Simulation summary

## tetradymite-type Sb2SeTe2
TPSSh results
calculated maximum bandgap in the neighbourhood of the Fermi energy: 0.292 eV
calculated occupied-unoccupied gap: 0.292 eV
lab value: band gap = 0.34 eV (296 K, optical transmission)

## Ba2LaFeO6 (Fm-3m, No. 225)
r2SCAN results
remark: not the ground state; doubtful
calculated maximum bandgap in the neighbourhood of the Fermi energy: 1.119 eV
calculated occupied-unoccupied gap: 1.119 eV

## Cd4Zn3Se2Te5 (R3m, No. 160), neutral Va_{Cd} center (next to 4 Te), periodic cell with 42 atoms
HSE06 results
remark: doubtful: the moment doesn't fit the electron count, so bands are partly filled on this k-mesh
calculated maximum bandgap in the neighbourhood of the Fermi energy: 0.727 eV
calculated occupied-unoccupied gap: 0.000 eV
net spin magnetisation per cell: 0.575 μ_B
largest local magnetic moment (spin contribution): 0.094 μ_B

## GaAl3N4 (P21), Ge substituting for Al (site 2 of 3), 1 in 12
HSE06 results
calculated maximum bandgap in the neighbourhood of the Fermi energy: 4.207 eV
calculated occupied-unoccupied gap: 0.000 eV
lab value: GaAl3N4 (alloy, P63mc): band gap = 5.2 eV (film, doped, 295 K, photoluminescence)

## Cd5SSeTe3 (P1, No. 1), In_{Cd} center (next to 1 S, 2 Se and 1 Te), 1/15 substitution
r2SCAN results
calculated maximum bandgap in the neighbourhood of the Fermi energy: 0.567 eV
calculated occupied-unoccupied gap: 0.000 eV

## Bi3Sb3Se2Te7 (P1)
HSE06+D3(BJ) results
calculated maximum bandgap in the neighbourhood of the Fermi energy: 0.746 eV
calculated occupied-unoccupied gap: 0.746 eV

## Zn5SSe2Te2 (Cm, No. 8), neutral Va_{Zn} center (next to 1 S and 3 Se), periodic cell with 30 atoms
r2SCAN+D4 results
calculated maximum bandgap in the neighbourhood of the Fermi energy: 1.832 eV
calculated occupied-unoccupied gap: 0.000 eV

## Ga8Se5S3 (P3m1, No. 156), Si_{Ga} center (site 3 of 8), 4.17% Si substitution
rev-vdW-DF2 results
remark: doubtful
calculated maximum bandgap in the neighbourhood of the Fermi energy: 0.763 eV

## MgSc2HfO6 (R3, No. 146)
HSE06 results
calculated maximum bandgap in the neighbourhood of the Fermi energy: 6.380 eV
calculated occupied-unoccupied gap: 6.380 eV

## SrTa2V2O11 (Cm, No. 8), Zr_{V} center (site 2 of 2), 1/4 substitution
r2SCAN50 results
calculated maximum bandgap in the neighbourhood of the Fermi energy: 6.844 eV
calculated occupied-unoccupied gap: 6.844 eV
net spin magnetisation per cell: 1 μ_B
largest local magnetic moment (spin contribution): 0.871 μ_B

## RbLiCdS2 (C2/m), neutral S vacancy (5-fold site), 30-atom cell
DD-RSH-CAM results
calculated maximum bandgap in the neighbourhood of the Fermi energy: 2.901 eV
calculated occupied-unoccupied gap: 2.901 eV

## NbVO5 (Pnma, No. 62), Bi_{Nb} center, 1/4 substitution
PBEsol0 results
calculated maximum bandgap in the neighbourhood of the Fermi energy: 3.828 eV
calculated occupied-unoccupied gap: 3.828 eV

## Ba2MgP2 (Cmc21, No. 36)
DD-r2SCANH results
calculated maximum bandgap in the neighbourhood of the Fermi energy: 1.839 eV
calculated occupied-unoccupied gap: 1.839 eV

## Sr2GeSe4 (Ama2), As substituting for Se (3-fold site), 1 in 16
HISS results
calculated maximum bandgap in the neighbourhood of the Fermi energy: 1.552 eV
calculated occupied-unoccupied gap: 1.552 eV
net spin magnetisation per cell: 1 μ_B
largest local magnetic moment (spin contribution): 0.415 μ_B
lab value: undoped Sr2GeSe4 (Ama2): band gap = 2.0 eV (optical)

## AuSnInSe3 (Cmcm, No. 63), Bi_{Sn} center, 1/6 substitution
r2SCAN results
calculated maximum bandgap in the neighbourhood of the Fermi energy: 0.372 eV
calculated occupied-unoccupied gap: 0.000 eV

## In3GaAl3P7 (Imm2, No. 44)
r2SCAN+rVV10 results
calculated maximum bandgap in the neighbourhood of the Fermi energy: 1.600 eV
calculated occupied-unoccupied gap: 1.600 eV

## Sr2CaWO6 (P21/c), S substituting for O (site 1 of 3), 1 in 24
PBEsol0 results
remark: doubtful: the cell isn't fully relaxed
calculated maximum bandgap in the neighbourhood of the Fermi energy: 4.492 eV
calculated occupied-unoccupied gap: 4.492 eV
lab value: undoped Sr2CaWO6 (P21/c): optical gap = 3.6 eV (at room temperature, from the onset of optical absorption)

## TiSn3S6Se2 (R-3m, No. 166), Sb_{Se} center, 1/4 substitution
vdW-DF2 results
calculated maximum bandgap in the neighbourhood of the Fermi energy: 0.202 eV
calculated occupied-unoccupied gap: 0.000 eV

## Tl2GeF6 (Fm-3m, No. 225), O_{F} center, 1/24 substitution
r2SCANh results
remark: doubtful: the cell's symmetry or starting geometry may have kept it from a lower structure
calculated maximum bandgap in the neighbourhood of the Fermi energy: 3.540 eV

## InGa5PAs5 (P2, No. 3)
vdW-DF-C09 results
calculated maximum bandgap in the neighbourhood of the Fermi energy: 0.449 eV
calculated occupied-unoccupied gap: 0.449 eV

## Al3PAsSb (C2221, No. 20), Mg_{Al} center (next to 2 P and 2 Sb), 1/12 substitution
PBEsol results
calculated maximum bandgap in the neighbourhood of the Fermi energy: 1.000 eV
calculated occupied-unoccupied gap: 0.000 eV

## Rb2SiS3 (C2/m, No. 12), Sn_{Si} center, 1/6 substitution
LDA results
calculated maximum bandgap in the neighbourhood of the Fermi energy: 2.223 eV
calculated occupied-unoccupied gap: 2.223 eV

## BaMg2P2 (I4/mmm), Te substituting for P, 1 in 18
r2SCAN results
calculated maximum bandgap in the neighbourhood of the Fermi energy: 1.103 eV
calculated occupied-unoccupied gap: 0.000 eV

## Mn4SnO8 (C2/m, No. 12)
HSE06 results
remark: not the ground state
calculated maximum bandgap in the neighbourhood of the Fermi energy: 2.908 eV
calculated occupied-unoccupied gap: 2.908 eV
largest local magnetic moment (spin contribution): 3.521 μ_B

## Rb2BaSn2Se4 (C2/m, No. 12)
PBEsol+D3(BJ) results
calculated maximum bandgap in the neighbourhood of the Fermi energy: 0.685 eV
calculated occupied-unoccupied gap: 0.685 eV

## K2CuP (Cmcm, No. 63), neutral Va_{K} center, periodic cell with 32 atoms
r2SCAN+D3(BJ) results
calculated maximum bandgap in the neighbourhood of the Fermi energy: 1.261 eV
calculated occupied-unoccupied gap: 0.000 eV

## Cs4AuH3 (Pmmm, No. 47), Zn_{Au} center, 1/4 substitution
r2SCAN+SOC results
calculated maximum bandgap in the neighbourhood of the Fermi energy: 1.061 eV
calculated occupied-unoccupied gap: 0.000 eV

## Mg3Cd3Se4Te2 (P3m1, No. 156), Bi_{Se} center (site 1 of 4), 1/16 substitution
PBEsol results
remark: doubtful: the moment doesn't fit the electron count, so bands are partly filled on this k-mesh
calculated maximum bandgap in the neighbourhood of the Fermi energy: 0.302 eV
calculated occupied-unoccupied gap: 0.000 eV

## SrLa2O4 (Fd-3m)
HSE06 results
calculated maximum bandgap in the neighbourhood of the Fermi energy: 5.158 eV
calculated occupied-unoccupied gap: 5.158 eV

## MgV2O2F6 (C2, No. 5)
PBE0 results
remark: doubtful
calculated maximum bandgap in the neighbourhood of the Fermi energy: 3.926 eV

## MgPb3S3Se (R3m), P substituting for Se, 1 in 4
r2SCAN+rVV10 results
calculated maximum bandgap in the neighbourhood of the Fermi energy: 0.227 eV
calculated occupied-unoccupied gap: 0.000 eV

## Ca2SnO4 (Pbam, No. 55), Na_{Ca} center, 1/8 substitution
PBEsol results
calculated maximum bandgap in the neighbourhood of the Fermi energy: 2.811 eV
calculated occupied-unoccupied gap: 0.000 eV
lab value: undoped Ca2SnO4 (Pbam): band gap = 5.05 eV